Calculated properties

| Formula | Symmetry | Case | measured | Method | Remark | Result |
|---|---|---|---|---|---|---|
| Al5NAs4 | Imm2 | - | - | DFT-PBEsol | - | near-Fermi-level density of states (DOS, window half-width ≈ 0.2 eV) 0.023 states/eV per atom; G$_{H}$ 43.87 GPa; VRH Young's modulus 111.7 GPa; ν$_{H}$ 0.273; v$_{L}$ (polycrystal) 6.089 km/s; speed of sound (shear waves, polycrystal) 3.404 km/s |
| PdPtSn$_{4}$ | P4/mmm, #123 | - | - | WC | - | E$_{f}$ -0.45 eV per atom |
| Al$_{4}$HfTa | F-43m, #216 | - | - | DFT-PBEsol | - | bulk elastic modulus 140 GPa |
| BaGa2Te4 | P4/nbm | - | - | DFT-PBEsol | - | G$_{H}$ 13.58 GPa; VRH Young's modulus 34.37 GPa; elastic stiffness c11 38.70 GPa; elastic stiffness c12 15.40 GPa; elastic stiffness c13 14.16 GPa |
| Ge$_{2}$La$_{2}$Se | R-3m, #166 | under 2 GPa | - | DFT (LDA) | - | volume 23.9 A^3/atom |
| In$_{2}$Ni | Fm-3m, #225 | - | - | MACE-MPA-0 (machine-learned potential) | - | highest Gamma-point phonon wavenumber of the calculated cell 172.9 cm⁻¹ |
| C$_{3}$Si$_{2}$Ti | I-4m2, #119 | uniaxial [001] strain of -0.75% | - | DFT-r2SCAN | - | strain energy per atom 0.534 meV/atom; axial stress under uniaxial loading (tensile positive) -1.943 GPa |
| Ba$_{2}$O$_{6}$SeSr | Fm-3m, #225 | - | - | r2SCANh | - | computed bandgap energy 4.25 eV |
| Ge$_{2}$LaPt$_{2}$Zr | P-3m1, #164 | - | - | DFT (LDA) | - | computed bandgap energy 0.00 eV |
| BiNaTe$_{2}$ | R3m, #160 | lattice fixed to that of InBiTe$_{2}$ | - | mTASK | - | computed minimum vertical band gap 2.387 eV |
| Hf2MnRh | P4/mmm | -1.6% uniaxial strain along [110] | - | DFT-r2SCAN | - | unit cell dimension a 3.178 angstrom; c 6.411 angstrom; crystal density 13.21 g/cc; average nearest-neighbor distance ⟨d$_{NN}$⟩ 2.716 angstrom; shortest center-to-vertex distance in the Mn coordination polyhedron 2.693 angstrom; maximum first-shell bond length around manganese 2.737 angstrom |
| Si$_{7}$Sn | Cm, #8 | (001) biaxial strain, ε = -1.6% | - | DFT-PBEsol | - | strain energy per atom 5.912 meV/atom; average in-plane stress (tensile positive) -2.786 GPa |
| yttrium fluoroselenide (YSeF) | Pnma, #62 | - | - | MS0 | doubtful: it includes the strain energy of another functional's geometry | E$_{f}$ -3.03 eV per atom |
| TFE (C$_{2}$F$_{4}$) | P2$_{1}$/c, #14 | under 3 GPa | - | HSE06+D3 | - | computed bandgap energy 6.84 eV |
| Al$_{3}$InTe$_{4}$ | Pm-3m, #221 | - | - | PET-OMAD-S (machine-learned potential) | - | bulk elastic modulus 54 GPa |
| ScIn2YN4 | C2/m | - | - | DFT-PBEsol | - | G$_{H}$ 95.48 GPa; VRH Young's modulus 243.7 GPa; ν$_{H}$ 0.276; v$_{L}$ (polycrystal) 6.687 km/s; speed of sound (shear waves, polycrystal) 3.718 km/s |
| Mg$_{6}$Nb$_{2}$Pb$_{3}$Ti | C2/m, #12 | - | - | DFT-HSE06 | - | near-Fermi-level density of states (DOS, window half-width ≈ 0.4 eV) 0.411 states/eV per atom; formation energy referenced to the P4/mmm phases of Mg$_{2}$TiPb and Mg$_{2}$NbPb -3.647 meV/atom |
| Ti2NiAl3 | R-3m | - | - | HISS | - | lowest optical phonon frequency at Γ (imaginary shown as negative) 122.6 cm⁻¹ |
| Cl$_{6}$CsLi$_{4}$Rb | C2/m, #12 | - | - | DFT-r2SCAN | - | unit cell dimension a 6.842 angstrom; b 12.41 angstrom; c 6.839 angstrom; crystal density 2.666 g/cc; average nearest-neighbor distance ⟨d$_{NN}$⟩ 2.562 angstrom; cell angle beta (conventional cell) 100.3 degrees |
| Th3P4-type Ti3N4 | I-43d | - | - | PET-OMat-S (machine-learned potential) | without LO-TO splitting | top zone-centre optical mode 684 cm⁻¹ |
| Mg$_{2}$SeTe | P4/mmm, #123 | +2.25% shear deformation between [100] and [001] | - | MACE-MPA-0 (machine-learned potential) | - | strain energy per atom 1.221 meV/atom; τ 0.729 GPa |
| AlH$_{6}$Ni | R-3, #148 | - | - | PET-OMat-S (machine-learned potential) | - | G$_{H}$ 38.32 GPa; VRH Young's modulus 84.08 GPa; elastic stiffness c11 80.14 GPa; elastic stiffness c12 -1.90 GPa; elastic stiffness c13 14.90 GPa; elastic stiffness c33 104.3 GPa |
| AlGaN$_{2}$ | Pmc2$_{1}$, #26 | - | - | HSE06+BSE | - | refractive index at 589 nm including excitonic effects 2.308 |
| Ag$_{2}$CdGeS$_{4}$ | I-4, #82 | ε$_{biax}$ = +2.25% in the (001) plane, all other strains zero | unstrained Ag2CdGeS4 (Pna21): band gap 2.32 eV (UV/vis/NIR diffuse reflectance) | DD-RSH-CAM | - | computed bandgap energy 2.40 eV |